orthorhombic BaSr2Sc6Zr6Sb6S3 (#71) by r2SCAN -> surface energy of the most stable facet and termination 0.44 J m-2, work function of the most stable termination of the lowest-energy surface 1.20 eV
trigonal HgZn3Si21P3 (#164) by HSE06 (remark: without spin-orbit coupling) -> calculated electronic band gap 0.06 eV
hexagonal Rb2Si3O7 (#194) by r2SCAN -> magnetization M 0.00 Bohr magnetons per atom
NiPd2GaSi2 (Pnma) by r2SCAN -> magnetization M 0.00 Bohr magnetons per atom
orthorhombic Pt5Cu (#65) by r2SCAN -> bulk modulus K 255 GPa
tetragonal Sc3CuZn2N (#129) by r2SCAN (remark: the magnetic order is undecided) -> magnetization M 0.06 Bohr magnetons per atom
monoclinic Lu2MgAl4HfO12 (#6) by HSE06 (remark: without LO-TO splitting) -> ω_max(Γ) 742 cm⁻¹
monoclinic AcWO4Cl (#12) by an optimally tuned hybrid (PBE-based, with a spin-orbit correction) -> calculated smallest vertical gap minus fundamental gap at the optimally tuned hybrid level 0.32 eV
orthorhombic ScAu2Ga (#38) by r2SCAN -> E_form -0.56 eV/atom
(01-15)-oriented rhombohedral ordered Ga0.5Al0.5Sb surface (#160) by r2SCAN (remark: may be polar) -> surface energy σ 0.78 J m-2
orthorhombic SrPb2Bi2 (#63) by r2SCAN+rVV10 -> magnetization M 0.00 Bohr magnetons per atom
orthorhombic Sc2W5B7 (#63) by r2SCAN -> modulus of elasticity in shear 223 GPa, Young's modulus E 532 GPa
(0001)-oriented trigonal Ag7Au2 surface (#162) by the study of adsorption in HSE06 (starting from r2SCAN's structures) -> adsorption energy E_ads of OH calculated with the HSE06 hybrid functional 0.66 eV, O adsorption energy (HSE06) 2.72 eV, difference in adsorption energy (O minus OH) at the HSE06 level 2.06 eV
hexagonal KNa2LaPd6B2 (#191) by r2SCAN -> volume 18.6 Å^3/atom
MgV2O6 (C2/c) by r2SCAN+U -> volume 13.5 Å^3/atom [measured: MgV2O6 (C2/m): volume = 11.28 Å³/atom (diffraction)]
W16Mo15Ru (Cm) by r2SCAN -> volume 15.7 Å^3/atom
(010)-oriented monoclinic Pt8CuAg13Au2 surface (#8) by r2SCAN -> surface energy σ 1.12 J m-2
orthorhombic YSc2O4 (#62) by r2SCAN -> volume 11.6 Å^3/atom
orthorhombic Rb6Al3H4F11 (#25) by r2SCAN -> volume 19.3 Å^3/atom
orthorhombic Y3Th5Co5Si9 (#38) by r2SCAN (remark: the magnetic order is undecided) -> magnetization M 0.04 Bohr magnetons per atom
Ni21In14Sn5Sb2 (P6/mmm), (0001) surface, slab: large by r2SCAN -> r²SCAN adsorption energy of H -0.66 eV, r²SCAN adsorption energy of S -1.01 eV, hydrogen adsorption energy minus sulfur adsorption energy with the r2SCAN meta-GGA functional 0.35 eV
(331)-oriented antifluorite dilithium sulfide surface by r2SCAN -> surface energy σ 0.53 J m-2
(011)-oriented orthorhombic CoNi2B surface (#62) by r2SCAN -> surface energy σ 2.42 J m-2
orthorhombic RuTaO4 (#18) by r2SCAN -> E_form -2.19 eV/atom
orthorhombic indium(II) selenide (#58), carriers: holes by HSE06 -> mh* in the lightest direction (HSE06) 0.34 m0, maximum effective mass of holes over all directions with the HSE06 hybrid functional 0.98 m0, assured DOS mass md* for holes from HSE06 0.99 m0, valence band complexity factor Nv*K* from HSE06 2.3, assured p-type complexity factor at the HSE06 level 2.3, smallest HSE06 direct gap between the top two valence bands near the band edge 0.55 eV
orthorhombic MnCo6Al5 (#65) by r2SCAN, from the Fermi surface -> ⟨ωp⟩ 2.92 eV
tetragonal ordered In0.5Ga0.5As (#122) by r2SCAN+rVV10 -> volume 25.2 Å^3/atom
RbBa2AgHg2Se2S2F2 (C2/m) by G0W0@r2SCAN (with r2SCAN's spin-orbit coupling added) -> minimum vertical band gap from one-shot GW with spin-orbit coupling 2.82 eV, calculated offset of the smallest direct gap above the band gap in G0W0 with SOC 0.12 eV
L12 Pd3Au (Pm-3m), interstitial C by r2SCAN -> C–host binding energy for a single guest atom -0.36 eV, effective volume of one added carbon atom 6.8 Å^3, difference in total cell magnetic moment (with minus without one interstitial C atom) -3.68 Bohr magnetons
tetragonal MnAlSi (#107) by RPA on RPBE's orbitals, for r2SCAN's lowest face -> RPA surface energy 2.06 J m-2
tetragonal Hf2AuC (#129) by r2SCAN -> bulk modulus K 183 GPa
trigonal ReAu11Bi6Sb12Te6 (#147) by r2SCAN -> modulus of elasticity in shear 20 GPa, Young's modulus E 55 GPa